Simulation summary

Compound & Symmetry & experimental value & Method & Result \\
\hline
C14 Fe₂Sc & - & - & PBE+D3 & m_spin(Sc) 0.33 Bohr magnetons; m_spin(Fe) 1.58 Bohr magnetons \\
LiN3 & C2/m & - & MS2 & V/N 10.7 Å³ per atom \\
calcite-type iron borate & - & - & PBE0 & calculated min. direct gap 4.45 eV \\
half-Heusler lithium zinc nitride & - & formation enthalpy = -137 kJ/mol (powder, high-temperature oxide melt drop solution calorimetry) & B3LYP & formation energy from the elements -0.36 eV/atom \\